- ordered PdSi₀.₅Ge₀.₅ in P2₁, No. 4, -1% [010] uniaxial strain: PBE atomic volume 15.8 Å³/atom
- anatase-type ZrO2 in I41/amd, -1% biaxial strain in the (001) plane: SevenNet-0 (machine-learned potential) elastic strain energy 2.106 meV/atom, mean biaxial stress (tension positive) -2.279 GPa
- Hf1 O4 W1 in C2/m, No. 12: MACE-MPA-0 (machine-learned potential) (remark: doubtful: it relaxed to a cell whose proportions differ from the given one's by over 8%) GH 47.18 GPa, Young's modulus (Voigt–Reuss–Hill average) 127.5 GPa, Poisson's ratio from the Hill-averaged bulk and shear moduli 0.351, longitudinal sound speed in the polycrystalline material 4.942 km s⁻¹, polycrystalline transverse sound velocity 2.365 km s⁻¹, elastic Debye temperature θD 328.6 K
- Ga2 In2 N3 Sb1 in Amm2, No. 38: PET-OMAD-S (machine-learned potential) bulk modulus B0 79 GPa
- Ag2 Cr1 Fe1 O4 in C2, No. 5: r2SCAN largest on-site spin moment 4.120 Bohr magnetons
- As2 Cs1 F12 Tl1 in P1̄, No. 2, (001) plane strained biaxially by -3.6%, remaining dimensions unchanged: PBEsol calculated bandgap energy 3.70 eV
- Ge2 Sb1 Sc1 Te5 in P3m1, No. 156, biaxially strained by +1% in the (0001) plane: LDA elastic strain energy 1.516 meV/atom, mean biaxial stress (tension positive) 0.881 GPa
- Al5 W1 in P6₃22, No. 182, +0.8% [0001] uniaxial strain: r2SCAN a-axis length 4.858 angstrom, unit cell dimension c 8.897 angstrom, density 5.823 g/cm³, mean nearest-neighbour distance 2.748 angstrom, distance from aluminum to the closest atom in its first coordination shell 2.746 angstrom, largest Al–ligand distance in the first coordination shell 2.836 angstrom [experimental value: unstrained Al5 W1 (δ, hexagonal, P63): density 5.71 g/cm³ (X-ray)]
- Ag1 Al1 Cd2 Te4 in Amm2, No. 38: PBE+D4 (remark: doubtful: the gap is so narrow that the bands may be inverted) electron effective mass m* 0.06 m_0
- C1 N5 V6 in P2/m, No. 10, (001) plane strained biaxially by +2%, remaining dimensions unchanged: optB86b-vdW calculated bandgap energy 0.00 eV
- Ba2 O6 Sn1 Ti1 in Amm2, No. 38: rSCAN electron effective mass m* 0.46 m_0
- Br1 Cl1 In1 Tl1 in P4mm, No. 99, +2% [001] uniaxial strain: GW (G0W0@PBE) (remark: doubtful: the step to a band edge, which was taken from another method's bands, may not hold here) calculated bandgap energy 2.95 eV
- N2 Ta1 V1 in P6̄m2, No. 187: LDA (remark: doubtful: it includes the strain energy of another functional's geometry) E_f -1.50 eV atom⁻¹
- ordered Sr₀.₅Ca₀.₅RuO₃ in Imm2, No. 44, +1.5% [100] uniaxial strain: r2SCAN largest Ru–ligand distance in the first coordination shell 2.001 angstrom, average transverse strain -0.424 %
- C1 O2 Ti2 in I4̄m2, No. 119, under 12 GPa pressure: HSE06 calculated minimum vertical band gap 1.508 eV
- spinel FeCr₂S₄ in Fd3̄m, No. 227, under 8 GPa pressure: PBE net magnetic moment μ 0.29 μ_B/atom [experimental value: FeCr2S4 (spinel, Fd-3m) at ambient pressure: saturation moment per atom 0.214 μB]
- S1 Se1 W1 in Pm, No. 6, biaxially strained by -3.6% in the (001) plane: HSE06@PBE calculated bandgap energy 1.41 eV [experimental value: S1 Se1 W1 (P3m1): optical gap 1.84 eV (film, 1 layer, photoluminescence band centre)]
- Cs₂AgBiBr₆ double perovskite, -2.25% [111] uniaxial strain: PBEsol (remark: without LO-TO splitting) highest-frequency Γ mode without LO–TO splitting 177 cm-1 [experimental value: unstrained Cs2AgBiBr6 (Fm-3m): highest zone-centre phonon 175 cm⁻¹ (single crystal, Raman spectroscopy at 532 nm)]
- ordered Ge₁.₅Si₁.₅N₄ in P6̄, No. 174, biaxially strained by +1.2% in the (0001) plane: PET-OMAD-S (machine-learned potential) atomic volume 11.6 Å³/atom
- ordered CoNiGe₀.₅Si₁.₅ in Pm, No. 6, biaxially strained by -1.5% in the (001) plane: PBE largest Ge–ligand distance in the first coordination shell 2.610 angstrom, out-of-plane strain ε⊥ for the (001) orientation 1.410 %
- Ge1 Si1 W1 in C2/m, No. 12, biaxially strained by -2.4% in the (010) plane: r2SCAN DOS within ~0.4 eV of EF 0.136 states/eV per atom, elastic strain energy 26.50 meV/atom, mean biaxial stress (tension positive) -12.79 GPa
- V₂AlC MAX phase, +2% [0001] uniaxial strain: PBEsol atomic volume 11.8 Å³/atom
- ordered Sc₀.₆In₀.₄N in I4/mmm, No. 139, +1.5% [001] uniaxial strain: PBE hole eff. mass (directional harmonic avg.) 0.530 m_0, elastic strain energy 1.731 meV/atom, longitudinal stress in uniaxial tension (+) or compression (−) 3.102 GPa
- Be3 S2 Se2 Zn1 in P3m1, No. 156: MACE-MPA-0 (machine-learned potential) bulk modulus B0 80 GPa
- Al1 La2 O6 Sc1 in P4/mcc, No. 124: SevenNet-l3i5 (machine-learned potential) E_f -3.37 eV atom⁻¹
- ordered HfSn₀.₅Si₀.₅O₄ in P1̄, No. 2: PET-OMat-S+D3(BJ) (machine-learned potential) atomic volume 11.2 Å³/atom
- ordered Na₀.₅Li₀.₅Ta₀.₅Nb₀.₅O₃ in R3, No. 146, +2.4% [0001] uniaxial strain: PBE (remark: doubtful) hole eff. mass (directional harmonic avg.) 3.572 m_0
- NiGa2Se4 in I-42m, -0.5% biaxial strain in the (001) plane: PBE net magnetic moment μ 0.27 μ_B/atom
- N8 Si5 Ti1 in I4̄, No. 82: PBEsol (remark: doubtful) hole eff. mass (directional harmonic avg.) 1.552 m_0
- ordered ZnSe₀.₅Te₀.₅ in P3m1, No. 156: PBE E_f -0.56 eV atom⁻¹
- CdIn2Se4 in P-42m, +1% biaxial strain in the (001) plane, other dimensions held: PBEsol electron effective mass m* 0.11 m_0 [experimental value: unstrained CdIn2Se4 (α, P-42m): electron mass 0.15 m_e (300 K, thermoelectric power)]
- β-K₂CO₃, +1.5% [010] uniaxial strain: PBE (remark: doubtful) hole eff. mass (directional harmonic avg.) 4.569 m_0